How well do first-principles methods describe C8H10N4 (P21/c)?

### Volume
| source | value | notes |
|---|---|---|
| r²SCAN+rVV10 | 8.09 Å³/atom | calculated |
| lab | 9.41 Å³/atom | 293 K, diffraction |
| lab | 8.75 Å³/atom | 293 K, diffraction |